Calculated properties

PdNi2In (space group P4/mmm, #123) was studied in DFT-PBEsol, where its elastic constant C12 equals 150.3 GPa, its elastic constant C13 equals 148.9 GPa, its elastic constant C33 equals 203.4 GPa, its elastic constant C44 equals 97.18 GPa, its largest spin moment on one atom equals 0.279 μB and its Poisson's ratio (Hill average) equals 0.335. Within DFT-PBEsol, Cs3RhF6 (space group R-3, #148) is found to have a volume of 21.0 Å³ per atom. Within DFT (r2SCAN), Sr2Si3 (space group Cmcm, #63) (-2.4% biaxial strain in the (001) plane) is found to have a lattice constant a of 4.659 Å, a lattice constant b of 25.07 Å, a lattice constant c of 4.093 Å, a density of 3.605 g/cm³, a mean distance to the nearest neighbour of 2.716 Å and a shortest distance from Si to its first shell of neighbours of 2.333 Å. In experiments on unstrained Sr2Si3 (phase not stated), the density is 3.197 g/cm³ (X-ray). Mg2HgSe2Te (space group Cm, #8) was studied in optPBE-vdW (remark: doubtful), where its hole mass (harmonic mean over directions) equals 0.314 m_e. SnSSe (space group P6_3mc, #186) (+3% biaxial strain in the (0001) plane, other dimensions held) was studied in GW (G0W0@PBE), where its calculated band gap equals 1.36 eV. Experimentally, SnSSe (alloy, P-3m1) has a band gap of 1.59 eV (nanostructure, diffuse reflectance). Within EAM (force field), FePtNi4 (space group Cmmm) (+3% biaxial strain in the (100) plane) is found to have an energy relative to the unstrained cell of 8.447 meV/atom and a mean in-plane stress, positive in tension of 3.456 GPa. Within DFT (r2SCAN), MnNi8Cu2 (space group C2/m, #12) is found to have a volume of 10.9 Å³ per atom. Ca3MgS4 (space group Cmmm) was studied in hybrid DFT (HSE06), where its energy of formation equals -2.08 eV per atom. Within vdW-DF-cx, CrRh2Sn (space group Fm-3m, #225) is found to have a density of states within about 0.2 eV of the Fermi level of 0.709 states/eV per atom, a mean Fermi velocity of 2.371 10⁵ m/s, a spin polarisation near the Fermi level of 63.16 % and a largest spin moment on one atom of 3.001 μB. Within DFT-PBEsol, Ta2O5 (space group Pnma, #62) is found to have a volume of 13.9 Å³ per atom. In experiments on Ta2O5 (Pmmm), the volume is 12.73 Å³/atom (diffraction). Ti3WO8 (space group Immm, #71) was studied in PBEsol+U, where its density of states within about 0.4 eV of the Fermi level equals 0.334 states/eV per atom, its spin polarisation near the Fermi level equals 44.11 % and its largest spin moment on one atom equals 0.821 μB. Within hybrid DFT (HSE06), SnPb5O8 (space group P-1, #2) is found to have a calculated band gap of 3.48 eV. Sr2CdO3 (space group I4/mmm, #139) was studied in DFT-PBEsol, where its volume equals 15.6 Å³ per atom. Within LAK, Ti3VB4 (space group Cm, #8) (+1.5% uniaxial strain along [100]) is found to have a density of states within about 0.2 eV of the Fermi level of 0.428 states/eV per atom. Within DFT-PBEsol, Li2Ga2Se3Te (space group C2, #5) (on the lattice of Li2Ga2S3Te) is found to have a bulk modulus of 58 GPa. AgCuInGaSe4 (space group I-4) (+2% biaxial strain in the (100) plane) was studied in DFT (r2SCAN), where its energy relative to the unstrained cell equals 3.515 meV/atom and its mean in-plane stress, positive in tension equals 1.153 GPa. ZrFe2In (space group P4/mmm, #123) was studied in DFT (LDA) (remark: without LO-TO splitting), where its top optical phonon equals 261 cm⁻¹. Within r2SCAN+D3(BJ), AuAlBrI3 (space group P1, #1) (remark: doubtful: this method may have relaxed the cell to another structure than the given one) is found to have a volume of 38.2 Å³ per atom. Within mBEEF, MnCo2InN (space group P4/mmm, #123) is found to have a density of states within about 0.2 eV of the Fermi level of 0.404 states/eV per atom, a spin polarisation near the Fermi level of -53.57 % and a largest spin moment on one atom of 3.273 μB. Ba2ScTaO6 (space group Pmm2, #25) was studied in DFT-PBEsol, where its volume equals 13.8 Å³ per atom. Pb5GeO8 (space group P-1, #2) was studied in rev-vdW-DF2 (remark: doubtful), where its hole mass (harmonic mean over directions) equals 1.922 m_e. Within PET-MAD-S 1.6 (machine-learned potential), Zn4SSe2Te (space group R3m, #160) is found to have a lowest optical phonon at the zone centre (negative if imaginary) of 43.05 cm⁻¹. Within DFT-PBEsol, Lu2TeS (space group P6_3/mmc, #194) is found to have an energy of formation of -1.63 eV per atom. Within vdW-DF3-opt1, CsKOsO4 (space group I-4) is found to have a mean electron mass of 3.28 electron masses. Within hybrid DFT (HSE06), AuCd2InSe4 (space group Cm) (remark: doubtful: it includes the strain energy of another functional's geometry) is found to have an energy of formation of -0.56 eV per atom. MgZn3STe3 (space group R3m, #160) was studied in mBJ, where its hole mass (harmonic mean over directions) equals 0.400 m_e. Nb8Au (space group I4/mmm, #139) (+1% biaxial strain in the (001) plane) was studied in GFN1-xTB (tight binding), where its energy relative to the unstrained cell equals 1.371 meV/atom and its mean in-plane stress, positive in tension equals 1.017 GPa. Within DFT-PBEsol, Co3Pd2Fe3 (space group P3m1, #156) is found to have a volume of 12.0 Å³ per atom. Y3CuSnSe7 (space group P63) was studied in DFT (r2SCAN), where its calculated smallest direct gap equals 1.369 eV. Within hybrid DFT (HSE06), AgCu3Al6 (space group P3m1) is found to have a calculated band gap of 0.00 eV. KCrTeO6 (space group P312, #149) (at 5 GPa) was studied in PBEsol0, where its largest spin moment on one atom equals 1.134 μB. GeC2N4 (space group Pn-3m, #224) was studied in hybrid DFT (HSE06), where its calculated band gap equals 5.69 eV.